Computed values

Task: estimate the PET-OMat-S (machine-learned potential) result for Cu₂InGaSe₄ (#82) (+3% axial strain in the [001] direction).
Answer: E_strain 2.735 meV/atom and applied uniaxial stress (σ > 0 for tension) 1.258 GPa

Q: What does PBE+D3 give for Cd2SeTe (C222) (C222 order)?
A: The enthalpy of formation is -0.47 eV/atom.

Task: estimate the PBE0@PBE result for In3Al2BN6 (P31m) (+1% uniaxial strain along [0001], other dimensions held).
Answer: calculated band gap Eg 2.38 eV

Q: What does PBEsol give for NdInOS (#129)?
A: The enthalpy of formation is -1.87 eV/atom.

Task: estimate the GW (G₀W₀@PBE) result for TiSi₂C₃ (#156).
Answer: calculated direct gap Eg,dir 1.903 eV

Q: What does PBEsol give for Ba₂ScNbO₆ (#123)?
A: The calculated band gap Eg is 0.56 eV.

Q: What does PBEsol give for ordered InP₀.₂₅Sb₀.₇₅ (#156) (+0.8% equibiaxial strain in (0001))?
A: The density of states N(E) averaged over approximately EF ± 0.2 eV is 0.057 states/eV per atom, the E_strain is 1.227 meV/atom and the ⟨σ∥⟩ (tension positive) is 0.750 GPa.

Task: estimate the PBEsol result for Hf₃PtSi₄ (#6).
Answer: ρ 10.66 g/cm3, mean nearest-neighbour distance 2.578 Å, unit-cell parameter a 5.305 Å, unit-cell parameter b 3.688 Å, c-axis length 6.770 Å and conventional unit-cell parameter β 97.51 degrees

Q: What does MACE-MPA-0 (machine-learned potential) give for Li₂NiZrO₄ (#12) (-2.4% axial strain in the [010] direction)?
A: The E_strain is 3.740 meV/atom and the applied uniaxial stress (σ > 0 for tension) is -4.874 GPa.

Task: estimate the PBEsol result for La₂GaAlSe₆ (#123).
Answer: density of states N(E) averaged over approximately EF ± 0.2 eV 0.286 states/eV per atom

Task: estimate the PBE result for Al3InP4 (Amm2) (Ima2 order).
Answer: volume per atom 22.1 Å³ per atom

Task: estimate the PBE result for CoPt2NiSi4 (Pm).
Answer: density of states N(E) averaged over approximately EF ± 0.2 eV 0.270 states/eV per atom

Task: estimate the PBE result for Co₃PdFe₂ (#156).
Answer: net spin moment 1.78 Bohr magnetons per atom

Q: What does PBEsol give for TiAl2 (Cmmm)?
A: The unit-cell parameter a is 3.900 Å, the unit-cell parameter b is 12.05 Å, the c-axis length is 3.972 Å, the ρ is 3.622 g/cm3 and the mean nearest-neighbour distance is 2.710 Å.
Experiment gives TiAl2 (Cmmm) a = 3.959, b = 12.094 Å (diffraction, on the paper's own axes). Experiment gives TiAl2 (I41/amd) a density of 3.512 g/cm³ (X-ray density).

Q: What does PBEsol give for ordered Hf₀.₆Zr₀.₄O₂ (#166) (+4.5% equibiaxial strain in (101̄0))?
A: The volume per atom is 11.1 Å³ per atom.

Task: estimate the GFN1-xTB (tight binding) result for ordered In₀.₂₅Ga₀.₇₅P (#160) (+1.2% axial strain in the [11̄00] direction).
Answer: E_strain 0.982 meV/atom and applied uniaxial stress (σ > 0 for tension) 1.141 GPa

Task: estimate the PET-OMat-S (machine-learned potential) result for Sc₂AlGaN₄ (#47).
Answer: shear modulus (VRH average) 146.0 GPa, Hill-averaged Young's modulus 352.2 GPa, Poisson's ratio (Voigt–Reuss–Hill average) 0.206, longitudinal wave speed cL in a polycrystal 9.073 km/s, transverse acoustic velocity vT in polycrystalline form 5.519 km/s and Debye temperature derived from elastic moduli 828.7 K

Q: What does r2SCAN give for CaC2-I (I4/mmm)?
A: The volume per atom is 16.0 Å³ per atom.
When CaC2 (P-1) is measured, the volume is 16.32 Å³/atom (diffraction).

Task: estimate the PBEsol result for Hf₂TiC₃ (#10) (-3.6% equibiaxial strain in (001)).
Answer: volume per atom 10.9 Å³ per atom

Task: estimate the PBEsol result for In₂GaAlN₄ (#82).
Answer: lowest q = 0 optical phonon frequency ν_opt (minus sign if imaginary) 142.0 1/cm

Task: estimate the r2SCAN result for TaSn₂S₃Se₃ (#156) (with the lattice vectors of VSn₂S₃Se₃).
Answer: density of states N(E) averaged over approximately EF ± 0.2 eV 0.228 states/eV per atom

Q: What does rev-vdW-DF2 give for Sn₂W₂Se₅Te₃ (#156)?
A: The density of states N(E) averaged over approximately EF ± 0.4 eV is 0.326 states/eV per atom.

Task: estimate the MACE-MPA-0 (machine-learned potential) result for K₂TaBiO₆ (#123).
Answer: volume per atom 14.3 Å³ per atom

Q: What does PET-MAD-S 1.6 (machine-learned potential) give for Au₂CuAl (#119)?
A: The elastic stiffness c44 is 19.04 GPa and the Poisson's ratio (Voigt–Reuss–Hill average) is 0.423.